crystal, symmetry, system, functional, remark, result, experiment
Pd5CdSe, P4/mmm, -, DFT-r2SCAN, -, ρ 10.47 g/cm³; average nearest-neighbour interatomic distance 2.620 angstrom; lattice parameter a 4.026 angstrom; unit cell dimension c 7.078 angstrom; Cd-site bond length averaged over the 12 nearest neighbours 2.843 angstrom, "a = 4.006, c = 7.005 Å (powder XRD)"
In2Sn2Te5, P-3m1, -, mBEEF, doubtful: it includes the strain energy of another functional's geometry, ΔE_f -0.26 eV atom⁻¹, -
AlC2InZr4, P-6m2, -, PET-MAD-S 1.6 (machine-learned potential), -, Hill shear modulus 82.12 GPa; aggregate Young's modulus Y (VRH) 197.3 GPa; c11 241.0 GPa; c12 54.86 GPa; c13 53.98 GPa; c33 190.3 GPa, -
Cd4HgMgSe5Te, Cm, -, DFT-r2SCAN, -, ΔE_f -0.74 eV atom⁻¹, -
AlAs4B2Ga, Amm2, -, DFT-HSE06, -, volume 18.0 A^3/atom, -
CdMg3O4, Pmmm, +0.75% uniaxial strain along [100], PET-MAD-S 1.6+D3(BJ) (machine-learned potential), -, "strain energy per atom 0.450 meV/atom; uniaxial stress (+ tensile, − compressive) 1.889 GPa", -
C6NbTi5, P-3m1, -, DFT (LDA), -, mean density of states in a window of roughly ±0.4 eV centred on E_F 0.228 states/eV per atom, -
rhombohedral perovskite CoLaO3, -, -, DFT-HSE06, -, volume 10.9 A^3/atom, CoLaO3 (Pm-3m): volume 11.15 Å³/atom (diffraction)
Ge2MgPdSr, I-4m2, +1.5% shear strain between [100] and [001], PET-OMat-S (machine-learned potential), -, strain energy per atom 0.637 meV/atom; shear stress 0.654 GPa, -
Al4ErNb, F-43m, -, MACE-MPA-0 (machine-learned potential), -, v_L (polycrystal) 6.384 km/s; v_t (polycrystal) 3.763 km/s; θ_D from the mean sound velocity 475.8 K, -
AlMn4Nb, F-43m, -, DFT-PBEsol, without LO-TO splitting, maximum zone-center phonon frequency (no LO-TO splitting) 387 cm-1, -
Y2VAsO8, I-4m2, -, revTPSS, doubtful: it includes the strain energy of another functional's geometry, alloy formation enthalpy from the I41/amd parent compounds YVO4 and YAsO4 -0.298 meV/atom, -
MoFe3Si2, P4/mmm, +1.6% uniaxial strain along [001], HISS, -, calculated E_g 0.00 eV, -
As2Ga4NP, Pm, -, DFT-PBEsol, -, ΔE_f -0.24 eV atom⁻¹, -
Al4As4InP, R3m, -0.75% uniaxial strain along [0001], DFT-r2SCAN, -, lattice parameter a 4.049 angstrom; unit cell dimension c 49.28 angstrom; ρ 3.940 g/cm³; average nearest-neighbour interatomic distance 2.441 angstrom; shortest bond length from P to its first coordination sphere 2.369 angstrom; maximum first-shell bond length around phosphorus 2.442 angstrom, -
BrCsH2Sn, Cm, -, DFT (LDA), without LO-TO splitting, maximum zone-center phonon frequency (no LO-TO splitting) 1512 cm-1, -
BaY, P-6m2, -, DFT (LDA), -, ΔE_f 0.25 eV atom⁻¹, -
Cu2Ag, Cmcm, -, r2SCAN+SOC, -, mean density of states in a window of roughly ±0.2 eV centred on E_F 0.307 states/eV per atom, -
Na2Cs, P63/mmc, -, DFT-r2SCAN, -, calculated E_g 0.00 eV, -
In3Pd3Pt3Sc2Zr, Imm2, -, WC, -, calculated E_g 0.00 eV, -
Au2In2SbSn, R3m, -, PET-OMat-S (machine-learned potential), without LO-TO splitting, maximum zone-center phonon frequency (no LO-TO splitting) 113 cm-1, -
Ag2Pt3Zn, P4/mmm, -, DFT (LDA), without LO-TO splitting, maximum zone-center phonon frequency (no LO-TO splitting) 242 cm-1, -
GaHfMo, I4mm, -, PET-OMat-S (machine-learned potential), -, ΔE_f -0.22 eV atom⁻¹, -
VNi6Bi, P4/mmm, -1% biaxial strain in the (001) plane, DFT-HSE06, without LO-TO splitting, maximum zone-center phonon frequency (no LO-TO splitting) 290 cm-1, -
AgAu2Ru, I-4m2, -, DFT-PBEsol, -, c12 148.8 GPa; c13 162.6 GPa; c33 215.9 GPa; c44 76.18 GPa; largest on-site spin moment 1.454 μB; Poisson's ratio (Hill) 0.372, -
LiNbO2, P63/mmc, -, GW (G0W0@r2SCAN), -, calculated E_g 2.53 eV, -
Zn2STe, P3m1, -1.2% biaxial strain in the (11-20) plane, DFT-r2SCAN, -, softest optical mode frequency at q = 0 (negative if unstable) 29.45 cm-1, -
CMgZr2, R-3m, on the lattice of MgTi2C, DFT-PBEsol, -, basal-plane resistivity due to electron-phonon scattering at 300 K 12.14 μΩ cm; e-ph resistivity at 300 K (I ∥ c) 28.54 μΩ cm; electron-phonon mass enhancement parameter λ 0.143; electronic mean free path at T = 300 K 15.76 nm, -
AsBaH, R3m, -, DFT-r2SCAN, -, ΔE_f -0.91 eV atom⁻¹, -
SrZrO3, Pnma, -1% biaxial strain in the (001) plane, DFT-PBEsol, -, volume 13.5 A^3/atom, unstrained SrZrO3 (Pnma): volume 13.79 Å³/atom (diffraction)
GaAl2B2N5, Imm2, -, DFT-r2SCAN, -, ΔE_f -1.05 eV atom⁻¹, -
AlIn3S6, R3, -, DFT-PBEsol, without LO-TO splitting, maximum zone-center phonon frequency (no LO-TO splitting) 353 cm-1, -